Simulation summary

- orthorhombic Ag3NaS2 in No. 72, with the lattice vectors of Ag3CuS2: GGA-PBEsol nearest-neighbor distance averaged over all atoms 2.288 Å, mean bond length between the Na site and its 4 nearest neighbours 2.472 Å
- orthorhombic Mg6CdZnSe8 in No. 65, ε_biax = +1% in the (100) plane, all other strains zero: SCAN computed lowest direct band-gap energy E_dir 0.689 eV
- orthorhombic TiTaSi in No. 46: optB88-vdW density of states N(E) averaged over approximately E_F ± 0.2 eV 0.607 states/eV per atom
- orthorhombic Pb2ZrGeO6 in No. 38, Amm2-ordered, unlike-pair fraction 50%: PBE+D3(BJ) electron band mass 0.43 m_0
- monoclinic Cd2WMoO8 in No. 3, uniaxial strain ε = +2.4% along [001]: PBE+rVV10L (remark: doubtful: the k-points may have missed a band edge, or a crossing of bands) electron band mass 1.55 m_0
- tetragonal Mg2ZnO3 in No. 139, ε_biax = -0.8% in the (001) plane: GGA-PBEsol static dielectric constant ε_0 13.3
- Pb2SnHfO6 in R3m: r2SCAN+rVV10 computed electronic band gap 3.41 eV
- rhombohedral Sn5Ga3 in No. 166: SevenNet-0 (machine-learned potential) (remark: doubtful: it relaxed to a cell whose proportions differ from the given one's by over 8%; without LO-TO splitting) ω_max(Γ) 111 cm-1
- monoclinic PtNi3SiGe3 in No. 6, ε_biax = -3% in the (001) plane: WC density of states N(E) averaged over approximately E_F ± 0.2 eV 0.351 states/eV per atom
- In5P4As in Imm2, +3% uniaxial strain along [010]: GFN1-xTB (tight binding) volume per atom 27.1 Å3/atom
- monoclinic SnGeS2Te2 in No. 6: PBE+D3(BJ) computed electronic band gap 0.00 eV
- cubic K4Br3Cl in No. 229: MACE-MPA-0 (machine-learned potential) ΔE_f -1.85 eV/atom
- cubic NiAsSe in No. 198, under 16 GPa: SevenNet-l3i5 (machine-learned potential) volume per atom 15.0 Å3/atom; vs lab value: NiAsSe (P213) at ambient pressure: volume = 16.66 Å³/atom (diffraction)
- cubic AgVO3 in No. 227: GGA-PBE crystal density 5.544 g/cm^3, nearest-neighbor distance averaged over all atoms 2.011 Å, a 9.970 Å, mean bond length between the V site and its 6 nearest neighbours 1.873 Å; vs lab value: AgVO3 (orthorhombic): density = 5200 kg/m³
- ZnSiO3 in C2/m, at 6 GPa: DFT-LDA computed lowest direct band-gap energy E_dir 2.707 eV
- monoclinic WMoTe4 in No. 11, uniaxial strain ε = -3.6% along [010]: r2SCAN+D3(BJ) density of states N(E) averaged over approximately E_F ± 0.4 eV 0.270 states/eV per atom, energy relative to the unstrained structure 9.766 meV/atom, uniaxial stress (+ tensile, − compressive) -3.049 GPa
- orthorhombic TiNbSi4 in No. 22, ε_biax = -2.25% in the (001) plane, all other strains zero: GGA-PBE density of states N(E) averaged over approximately E_F ± 0.2 eV 0.257 states/eV per atom
- orthorhombic Ti2CN in No. 25: AM05 density of states N(E) averaged over approximately E_F ± 0.4 eV 0.309 states/eV per atom
- trigonal Rb2PdC2 in No. 164, ε_biax = -0.75% in the (0001) plane: GGA-PBE lowest zone-centre optic mode frequency (negative when imaginary) 38.57 cm-1, mean electronic dielectric constant ε_∞ 5.026, n_avg (long-wavelength limit, mean over directions) 2.242
- tetragonal SnHfGe2 in No. 115: PET-OMat-S (machine-learned potential) elastic constant C44 4.27 GPa, Voigt-Reuss-Hill Poisson ratio ν_VRH 0.440, speed of sound (longitudinal, polycrystalline) 3.155 km s⁻¹, speed of sound (shear waves, polycrystal) 1.031 km s⁻¹, θ_D from the mean sound velocity 112.8 K
- trigonal VSnS2Se2 in No. 156, ε_biax = +2.25% in the (0001) plane: PBE+D3(BJ) density of states N(E) averaged over approximately E_F ± 0.2 eV 0.334 states/eV per atom, spin polarisation of the electronic states near the Fermi level 79.55 %, maximum local spin moment 1.193 Bohr magnetons, energy relative to the unstrained structure 9.093 meV/atom, average in-plane stress (tensile positive) 2.908 GPa
- orthorhombic SiO2 in No. 74, ε_biax = +1.6% in the (100) plane: non-SCC DFTB (tight binding) lowest zone-centre optic mode frequency (negative when imaginary) -47.95 cm-1
- Al4As3Sb in Cm: GGA-PBEsol volume per atom 24.4 Å3/atom
- SnGeSSe, two-dimensional (2D) nanosheet, in-plane strain: +2%, biaxial: HSEsol (remark: doubtful) electron affinity 3.68 eV